First-principles data

Task: estimate the r²SCAN+D3(BJ) result for CCl4 in Fdd2.
Answer: formation energy -0.30 eV per atom

Task: estimate the r²SCAN result for Zn8Mn3Hf in P3m1.
Answer: formation energy -0.12 eV per atom

Q: What does r²SCAN give for MnSrSO6 in P312?
A: The formation energy is -1.94 eV per atom.

Task: estimate the PET-OMat-S (machine-learned potential) result for In3Ir2Co in P-3m1.
Answer: formation energy 0.01 eV per atom

Task: estimate the DFT-LDA result for hexagonal perovskite VCsCl3 (remark: doubtful: it includes the strain energy of another functional's geometry).
Answer: formation energy -1.65 eV per atom

Q: What does SevenNet-l3i5 (machine-learned potential) give for SrCs2Se2O8 in R-3m?
A: The formation energy is -1.53 eV per atom.

Task: estimate the optPBE-vdW result for Co2ZrP2 in I4/mmm.
Answer: formation energy -0.87 eV per atom

Q: What does MS2 give for Hf2MgO5 in Cmcm (remark: doubtful: it includes the strain energy of another functional's geometry)?
A: The formation energy is -3.49 eV per atom.

Task: estimate the GGA-PBEsol result for tetragonal PdF2 (initial symmetry Pnnm).
Answer: formation energy -1.02 eV per atom
As measured, PdF2 (P42/mnm) has a formation enthalpy of -495 kJ/mol, or -1.71 eV per atom (at 298 K, by solution calorimetry).

Q: What does MS-PBEl give for SnIn3Pd2Cu2 in Pmm2 (remark: doubtful: it includes the strain energy of another functional's geometry)?
A: The formation energy is -0.23 eV per atom.

Task: estimate the MACE-MPA-0 (machine-learned potential) result for AlCo3Ti2 in P4/mmm.
Answer: formation energy -0.48 eV per atom

Task: estimate the HSE result for Sc3Au3S3Te2Se in Cm.
Answer: formation energy -1.05 eV per atom

Task: estimate the HSE result for Zr2CoPtCu2Al2 in P-4m2.
Answer: formation energy -0.56 eV per atom

Task: estimate the r²SCAN result for SrCrF6 in Fm-3m.
Answer: formation energy -3.29 eV per atom

Q: What does rev-vdW-DF2 give for PtHf2Se6 in R-3?
A: The formation energy is -0.96 eV per atom.

Task: estimate the r²SCAN+rVV10 result for C6HBr2N3O6 in C2.
Answer: formation energy -0.07 eV per atom